First-principles data

HISS run on ordered GeS0.5Te0.5 (P21/m), (010) surface, d_slab = 6.0 Å finished: theoretical lowest direct bandgap = 1.437 eV
HSE06 run on Na2ZrSe3 (C2/m), (010) surface, 6.0 Å film finished: theoretical lowest direct bandgap = 1.644 eV
HSE06 run on SiN2 (Pa-3), (110) surface, 9.4 Å film finished: theoretical lowest direct bandgap = 2.128 eV
r2SCAN+D3(BJ)-ATM run on CaLa2O6Zr (R-3), (10-10) surface, d_slab = 6.9 Å finished: theoretical lowest direct bandgap = 3.818 eV
HISS run on caesium calcium iodide (R-3c) finished: theoretical lowest direct bandgap = 5.294 eV
PBEsol run on HSSc (P-6m2), (11-20) surface, d_slab = 8.7 Å finished: theoretical lowest direct bandgap = 1.399 eV
HSE06@PBE run on ordered CdS0.6Se0.4 (Cm), (010) surface, d_slab = 6.3 Å finished: theoretical lowest direct bandgap = 2.467 eV
TASK run on FrI3Zn (Cmc21), (110) surface, d_slab = 14.5 Å finished: theoretical lowest direct bandgap = 4.796 eV
HSE06 run on LiLuTe2 (P-3m1), (11-20) surface, d_slab = 4.2 Å finished: theoretical lowest direct bandgap = 2.562 eV
HSE06 run on CuMgP (P63mc) finished: theoretical lowest direct bandgap = 1.224 eV, hole effective mass (harmonic mean over directions) = 0.271 m_0
HSE06@PBE run on ordered Ga0.8Al0.2As (Imm2), (100) surface, d_slab = 6.0 Å finished: theoretical lowest direct bandgap = 1.144 eV [observed: Ga0.8Al0.2As (alloy, F-43m): band gap = 1.7 eV (film, host layers of quantum well solar cell)]
evGW0@r2SCAN run on Hf2S3Se (Pm) finished: theoretical lowest direct bandgap = 2.005 eV
r2SCAN+rVV10 run on O4PtSn (C2/m), ultrathin sheet, number of layers: 1 finished: theoretical lowest direct bandgap = 2.493 eV
HSE06 run on BeS2Zn (Cm) finished: theoretical lowest direct bandgap = 4.445 eV, hole effective mass (harmonic mean over directions) = 0.486 m_0
HSE06 run on Cd3Se2Te (Imm2) finished: theoretical lowest direct bandgap = 1.296 eV
sX-LDA run on AgTe2Tl3 (P21/c) finished: theoretical lowest direct bandgap = 0.856 eV
HSE03 run on Pb4SnTe5 (Immm), (100) surface, 6.8 Å film (remark: doubtful: the gap is so narrow that the bands may be crossed or inverted) finished: theoretical lowest direct bandgap = 0.099 eV [observed: Pb0.8Sn0.2Te (alloy, Fm-3m): band gap = 0.21 eV (300 K, p-type, electrolyte contact, near-surface region, capacitance-voltage extrapolation)]
r2SCAN-L run on Na5HCl4 (R-3m) finished: theoretical lowest direct bandgap = 4.707 eV
LDA run on AtNTh (P4/nmm), ultrathin sheet, layer count 3 finished: theoretical lowest direct bandgap = 2.449 eV
HSE06 run on ordered CdS0.4Se0.6 (I-4m2), (100) surface, d_slab = 8.5 Å finished: theoretical lowest direct bandgap = 2.293 eV
HSE06 run on AuCsSSe2 (C2/c), (001) surface, d_slab = 3.5 Å finished: theoretical lowest direct bandgap = 3.122 eV
HSE06 run on Ag2Li2P2Sr (R-3m), (10-11) surface, d_slab = 7.4 Å finished: theoretical lowest direct bandgap = 0.852 eV
LDA run on K2NaScF6, (100) film, about 12 Å thick finished: theoretical lowest direct bandgap = 4.870 eV
HSEsol run on sodium zinc arsenate (I-4) finished: theoretical lowest direct bandgap = 5.029 eV
HISS run on CaClCs2I3 (Immm) finished: theoretical lowest direct bandgap = 5.490 eV
PBEsol run on GeTe2 (I-42d), (110) surface, 20.5 Å film (remark: doubtful: the gap is so narrow that the bands may be crossed or inverted) finished: theoretical lowest direct bandgap = 0.200 eV
HSE12s run on Cu2GeS3 (Fdd2), (010) surface, 16.7 Å film finished: theoretical lowest direct bandgap = 1.589 eV [observed: bulk Cu2GeS3 (Cc): band gap = 1.65 eV (powder, 295 K, quantum-efficiency edge)]
HISS+SOC run on AsCa2I (R-3m), (11-20) surface, d_slab = 8.7 Å finished: theoretical lowest direct bandgap = 2.083 eV
HLE17 run on BeTe2Zn (Pna21), (010) surface, d_slab = 16.5 Å finished: theoretical lowest direct bandgap = 2.981 eV
HISS run on N2NbOY (Pmc21) finished: theoretical lowest direct bandgap = 3.899 eV
HSE06 run on Br4HgTi2 (C2/m) finished: theoretical lowest direct bandgap = 0.780 eV
r2SCAN run on B2PbSe4 (I422), (100) surface, d_slab = 11.1 Å finished: theoretical lowest direct bandgap = 1.952 eV